DFT results

GGA-PBEsol predicts that CuHg2GaS4 in I-42m has an atomic volume of 22 Å³ per atom. r²SCAN gives BaSrPb2Br2 in R3m ((1,1) superlattice) an atomic volume of 36 Å³ per atom. r2SCAN+D3(BJ) gives Zr4S4Se3Te in P3m1 an atomic volume of 25 Å³ per atom. GGA-PBEsol predicts that HfTaSi in Ima2 has an atomic volume of 17 Å³ per atom. r²SCAN gives Ba2MgCu3Sb2P2 in Pm ((2,2) superlattice) (remark: doubtful: this method may have relaxed the cell to another structure than the given one) an atomic volume of 23 Å³ per atom. GGA-PBEsol gives Cr2Ru5Rh5 in Pmmm ((1,1) superlattice) an atomic volume of 13 Å³ per atom. GGA-PBEsol predicts that CoIrPt2Cu2 in Cm ((2,2) superlattice) has an atomic volume of 13 Å³ per atom. r2SCAN+D4 gives SrCdBiH in P4/nmm an atomic volume of 24 Å³ per atom. GGA-PBEsol gives HfZrTi2Ir2 in Pmma ((2,2) superlattice) an atomic volume of 17 Å³ per atom. optB88-vdW gives AlB2-type YB2 an atomic volume of 12 Å³ per atom. Experimentally, it has a volume of 11.98 Å³/atom (diffraction). PET-MAD-S 1.6+D3(BJ) (machine-learned potential) predicts that Rb2Al2BiAsH2 in Pm ((1,1) superlattice) has an atomic volume of 25 Å³ per atom. r²SCAN predicts that WNi3 in P4/mmm has an atomic volume of 12 Å³ per atom.